Task: estimate the DFT-PBEsol result for rhombohedral InAl6As3Sb4 in R3m.
Answer: formation energy from the elements -0.18 eV per atom

Q: What does DFT-HSE06 give for monoclinic Pb5ZnSe6 (lead zinc selenide) in C2/m (+3% strain along [001], no Poisson relaxation)?
A: The calculated E_g is 1.10 eV.

Q: What does DFT-PBEsol give for trigonal Mg3SeTe2 in P-3m1?
A: The volume is 23.8 Å³/atom.

Q: What does HISS give for monoclinic In4AlN3As2 in Cm (at the lattice parameters of In4AlN3P2)?
A: The DOS within ~0.2 eV of E_F is 0.028 states/eV per atom.

Task: estimate the DFT (LDA) result for Heusler FeCo2Ga (P = 1.5 GPa).
Answer: calculated E_g 0.00 eV
Experimentally, FeCo2Ga (Fm-3m) at ambient pressure has a band gap of 0 eV (metallic, no gap).

Q: What does SevenNet-0 (machine-learned potential) give for trigonal InAlPSb in P3m1?
A: The formation energy from the elements is -0.23 eV per atom.

Q: What does r²SCAN+D3(BJ) give for Hf2Sn3S4Se6 in P3m1 (+1.5% biaxial strain in the (0001) plane, other dimensions held)?
A: The conduction-band effective mass is 0.56 m0.

Q: What does PBEsol+D3(BJ) give for trigonal In7GaSe4S4 in P3m1 ((0001) plane strained biaxially by +3%)?
A: The calculated lowest direct bandgap is 0.254 eV.

Q: What does DFT-r2SCAN give for monoclinic Cu2SiSe3 in Cc ((010) plane strained biaxially by +2.25%)?
A: The energy difference ΔE with respect to the unstrained lattice is 7.983 meV atom⁻¹ and the avg. in-plane stress (+ = tension) is 2.783 GPa.

Q: What does TM give for TaAuCu in P4/nmm?
A: The DOS within ~0.2 eV of E_F is 0.396 states/eV per atom.

Task: estimate the SevenNet-l3i5 (machine-learned potential) result for trigonal Nb4Mo3Ni2 intermetallic in P-3m1.
Answer: volume 16.0 Å³/atom

Q: What does PET-OMat-S (machine-learned potential) give for cubic TiTcNiAl intermetallic in F-43m?
A: The volume is 13.6 Å³/atom.

Q: What does DFT (LDA) give for triclinic NaInAs (sodium indium arsenide) in P-1?
A: The DOS within ~0.2 eV of E_F is 0.038 states/eV per atom.

Task: estimate the DFT-HSE06 result for cubic LiNbPtZn intermetallic in F-43m.
Answer: formation energy from the elements -0.55 eV per atom

Q: What does DFT-r2SCAN give for rhombohedral InGa6P3Sb4 in R3m?
A: The calculated E_g is 0.00 eV.

Q: What does DFT-r2SCAN give for orthorhombic TaNb2MoW12 intermetallic in Fmmm (P = 8 GPa)?
A: The DOS within ~0.4 eV of E_F is 0.395 states/eV per atom.